formula; symmetry; system; method; remark; result; measured
Ta2MoWS8; -; sheet; PBEsol; -; "mean nearest-neighbour distance 2.413 angstrom; vertical distance between the top and bottom atoms 3.117 angstrom; unit-cell edge length a 6.468 angstrom; lattice parameter b 11.22 angstrom; mean W–neighbor distance (6 nearest neighbors) 2.409 angstrom; mean Mo–neighbor distance (6 nearest neighbors) 2.413 angstrom"; -
Mn2CoO3; Immm; (001) surface, 13.4 Å film; PBE; -; workfunction 3.4 eV; -
antimony selenide; Pnma; ultrathin sheet, 1 layer; LDA; -; valence band maximum below the vacuum level 5.4 eV; Sb2Se3 (orthorhombic, Pbnm setting, Pnma): ionisation energy = 5.13 eV ((100) face, XPS valence band edge and secondary electron cut-off)
Sc2AsP; P4/mmm; -; PBEsol; -; volume 19 Å3/atom; -
rhombohedral antimony triiodide; -; ultrathin sheet, 1 layer; LDA; -; directionally averaged hole effective mass (harmonic mean) 1.072 m_e; -
CsCNS; Pnma; -; GLLB-SC; -; calculated smallest valence-to-conduction band gap at the same k-point 6.880 eV; -
Ga3InPSb3; Pm; -; SCAN; doubtful: it includes the strain energy of another functional's geometry; ΔH_f -0.2 eV/atom; -
PbTi3; P6_3/mmc; -; PBEsol; -; volume 18 Å3/atom; -